MgBi2Te4 (magnesium bismuth telluride) [R-3m] by PET-OMat-S+D3(BJ) (machine-learned potential) -> lowest zone-center optical phonon frequency (negative if imaginary) 32.55 cm^-1
Sr-Zn-Sn compound Sr3Zn2Sn4 [C2/m], (010) facet, 9.3 Å thick by HISS -> calculated electronic band gap 0.0 eV
Ba2As [Fm-3m], (110) surface, 13.6 Å film by HSE06 -> DOS within ~0.2 eV of E_F 0.588 states/eV per atom
Sn2BiTaO6 (tin bismuth tantalum oxide) [R3], aluminum substituting for tin (site 2 of 2), on 1 of 8 sublattice sites by LDA (remark: doubtful: it includes the strain energy of another functional's geometry) -> ΔE_sub -1.6 eV
Y2NiGe2 (yttrium nickel germanide) [C2/m] by HSE06 -> calculated electronic band gap 0.0 eV
CsCuBi2S4 (cesium copper bismuth sulfide) [Cmcm] by r²SCAN+rVV10 (remark: doubtful: it includes the strain energy of another functional's geometry) -> formation energy -0.7 eV atom⁻¹
Sc4InBiN2 (scandium indium bismuth nitride) [P-6m2] by PBEsol -> DOS within ~0.4 eV of E_F 0.480 states/eV per atom
MgYAl [P-62m], (10-10) surface, 19.0 Å film by r²SCAN -> average distance from each atom to its closest neighbor 2.944 Å, slab thickness between the outermost nuclei 17.89 Å, shortest interatomic distance d_min 2.832 Å
CaPtIn5 [P4/mmm] by r²SCAN -> cell length a 4.703 Å, unit-cell edge length c 7.516 Å
IrGe (iridium germanide) [Pnma], (100) facet, 5.6 Å thick by SOGGA -> calculated electronic band gap 0.0 eV; vs observed: bulk IrGe (Pnma): band gap = 0 eV (a metal, no gap)
HfNi4Al3 [P4/mmm], Cd substituting for Al (site 3 of 3), 1 in 12 by r²SCAN+SOC -> DOS within ~0.4 eV of E_F 0.518 states/eV per atom
BeZn3Te4 (beryllium zinc telluride) [I-42m], (100) facet, 8.9 Å thick by HISS -> calculated electronic band gap 1.8 eV